Calculated properties

DFT (PBEsol) run on Zn2SSe (space group Pmn21) finished: lattice parameter a = 3.876 angstrom, unit-cell parameter b = 6.725 angstrom, c lattice constant = 6.364 angstrom
DFT (PBEsol) run on rhombohedral HfZrWMo₃ (space group No. 160) finished: lattice parameter a = 5.307 angstrom, c lattice constant = 13.10 angstrom
PBE+D3(BJ) run on hexagonal TaMoS₄ (space group No. 187) finished: lattice parameter a = 3.229 angstrom, c lattice constant = 11.99 angstrom
DFT (PBE) run on rhombohedral K₂TaNbO₆ (space group No. 160), Ti dopant on a Nb site, 1-in-4 replacement finished: lattice parameter a = 5.705 angstrom, c lattice constant = 14.00 angstrom, average distance from the impurity site to the 6 nearest atoms = 2.034 angstrom, relative change in volume per atom = -0.620 %
DFT (PBEsol) run on monoclinic Mg₄Se₃Te (space group No. 8) finished: lattice parameter a = 15.73 angstrom, unit-cell parameter b = 4.308 angstrom, c lattice constant = 7.443 angstrom, D_calc = 3.445 g cm⁻³, ⟨dNN⟩ = 2.597 angstrom, conventional unit cell angle β = 118.1 deg
DFT (PBEsol) run on monoclinic RbAuI₃ (space group No. 12) finished: lattice parameter a = 13.32 angstrom, unit-cell parameter b = 7.890 angstrom, c lattice constant = 8.451 angstrom, D_calc = 5.636 g cm⁻³, ⟨dNN⟩ = 2.855 angstrom, conventional unit cell angle β = 118.4 deg [experiment: a = 13.447, b = 7.873, c = 8.767 Å (single crystal, 200 K, single-crystal X-ray diffraction, on the paper's own axes)]
DFT (PBEsol) run on rhombohedral Cs₂SBr₃I₃ (space group No. 160) finished: lattice parameter a = 7.765 angstrom, c lattice constant = 18.82 angstrom, D_calc = 4.655 g cm⁻³, ⟨dNN⟩ = 2.876 angstrom, mean bond length at the Cs site for 12-fold coordination = 3.872 angstrom
DFT (PBE) run on cuprite copper(I) oxide, Mg dopant on a Cu site, 12.5% Mg doping finished: lattice parameter a = 4.366 angstrom, average distance from the impurity site to the 2 nearest atoms = 1.929 angstrom, relative change in volume per atom = 4.000 %
DFT (PBE) run on NiAl₂, thin film exposing the (001) face, approximately 12 Å in thickness, {001}-oriented with respect to the parent tetragonal axes finished: lattice parameter a = 3.165 angstrom, unit-cell parameter b = 3.216 angstrom, ⟨dNN⟩ = 2.563 angstrom, thickness between the outermost atoms = 10.74 angstrom
PBE+D3(BJ) run on Al2SeS (space group R3m) finished: lattice parameter a = 3.638 angstrom, c lattice constant = 23.95 angstrom
DFT (r2SCAN) run on Ge3Si3C2 (space group P3m1), Al substituting for Ge (next to 1 Ge and 3 Si), 1 in 12 finished: lattice parameter a = 3.522 angstrom, c lattice constant = 11.98 angstrom, average distance from the impurity site to the 4 nearest atoms = 2.330 angstrom, relative change in volume per atom = -0.069 %
PBE+D3(BJ) run on SnPtS4 (space group P2/m) finished: lattice parameter a = 5.301 angstrom, unit-cell parameter b = 3.628 angstrom, c lattice constant = 6.251 angstrom, D_calc = 6.106 g cm⁻³, ⟨dNN⟩ = 2.428 angstrom, conventional unit cell angle β = 90.77 deg
DFT (PBEsol) run on orthorhombic SnGe₂SiO₈ (space group No. 44) finished: lattice parameter a = 6.253 angstrom, unit-cell parameter b = 6.371 angstrom, c lattice constant = 5.852 angstrom, D_calc = 5.984 g cm⁻³, ⟨dNN⟩ = 1.849 angstrom, mean bond length at the Ge site for 6-fold coordination = 1.912 angstrom
DFT (r2SCAN) run on half-Heusler yttrium platinum bismuthide, Co dopant on a Pt site, 1-in-8 replacement finished: lattice parameter a = 6.677 angstrom, average distance from the impurity site to the 8 nearest atoms = 2.815 angstrom, relative change in volume per atom = -1.282 %
DFT (PBEsol) run on monoclinic zirconium dioxide (space group No. 14) finished: lattice parameter a = 5.131 angstrom, unit-cell parameter b = 5.215 angstrom, c lattice constant = 5.297 angstrom, D_calc = 5.857 g cm⁻³, ⟨dNN⟩ = 2.084 angstrom, conventional unit cell angle β = 99.58 deg [experiment: a = 5.145, b = 5.208 Å (monoclinic (baddeleyite), on the paper's own axes), density 5.69 g/cm³ (baddeleyite)]
DFT (PBEsol) run on SnSSe, freestanding sheet, with +2.4% equibiaxial strain applied in the sheet plane finished: lattice parameter a = 3.814 angstrom, thickness between the outermost atoms = 2.994 angstrom